Relaxed structures from a DFT study of N on O's site in Ga2O3 (R-3c)

They can include metastable forms and reference structures, such as a clean host or a free molecule. Learned potentials proposed many of the starting structures, and made any amorphous part.

A periodic cell (Ga32NO47, charge +3), relaxed in r2SCAN with forces of up to 0.33 eV/Å left:
80
Lattice="-4.9855 -8.6352 0 -9.971 0 0 -4.9855 -2.8784 -8.9624" pbc="T T T"
Ga -14.972 -8.606 -8.667
Ga -9.985 -8.635 -8.629
Ga -12.476 -4.314 -8.635
Ga -7.516 -4.342 -8.631
O -13.976 -10.058 -7.898
O -14.215 -7.046 -7.861
O -9.227 -7.048 -7.858
O -9.245 -4.445 -7.859
O -6.802 -2.745 -7.877
O -11.709 -8.772 -7.822
O -16.704 -8.722 -7.846
O -11.496 -5.748 -7.842
O -6.501 -5.739 -7.84
O -14.187 -4.396 -7.763
O -11.736 -2.737 -7.767
O -8.98 -10.093 -7.721
Ga -9.948 -2.855 -7.068
Ga -5.117 -2.864 -7.135
Ga -12.475 -7.197 -7.032
Ga -7.501 -7.163 -7.012
Ga -12.473 -10.061 -6.43
Ga -17.306 -9.956 -6.385
Ga -14.973 -5.776 -6.442
Ga -9.995 -5.729 -6.442
O -15.538 -10.128 -5.684
O -10.673 -10.28 -5.589
O -13.176 -8.507 -5.579
O -8.239 -8.459 -5.613
O -15.945 -7.178 -5.588
O -10.966 -7.166 -5.592
O -13.256 -5.935 -5.615
O -8.265 -5.889 -5.608
O -10.778 -4.168 -5.588
O -5.697 -4.17 -5.606
O -8.417 -2.911 -5.65
Ga -9.983 -8.615 -4.886
Ga -14.922 -8.58 -4.763
Ga -12.465 -4.519 -4.753
Ga -7.521 -4.364 -4.786
N -12.787 -2.458 -4.683
Ga -9.869 -2.823 -4.301
Ga -12.432 -7.264 -4.163
Ga -7.488 -7.2 -4.182
Ga -5.169 -3.067 -4.12
O -3.788 -1.757 -3.865
O -11.767 -2.73 -3.639
O -11.379 -8.726 -3.369
O -9.236 -7.41 -3.352
O -6.75 -5.617 -3.366
O -9.034 -4.295 -3.389
O -6.49 -8.608 -3.347
O -14.164 -7.334 -3.333
O -11.736 -5.623 -3.327
O -4.009 -4.383 -3.344
O -6.805 -3.022 -3.331
O -9.206 -1.3 -3.345
Ga -9.971 -5.731 -2.558
Ga -5.034 -5.805 -2.503
Ga -7.495 -1.44 -2.492
Ga -2.429 -1.327 -2.383
Ga -14.92 -8.621 -1.937
Ga -7.51 -4.311 -1.919
Ga -10.067 -8.508 -1.842
Ga -12.554 -4.406 -1.836
O -8.307 -8.771 -1.161
O -10.773 -4.384 -1.187
O -3.25 -2.738 -1.182
O -5.928 -1.432 -1.158
O -13.198 -8.764 -1.087
O -5.759 -7.088 -1.09
O -10.801 -6.989 -1.098
O -13.505 -5.809 -1.058
O -8.502 -5.752 -1.149
O -5.761 -4.453 -1.129
O -8.244 -2.731 -1.088
O -10.946 -1.41 -1.091
Ga -7.511 -7.177 -0.311
Ga -9.981 -2.878 -0.3
Ga -5.008 -2.891 -0.3
Ga -12.499 -7.201 -0.215
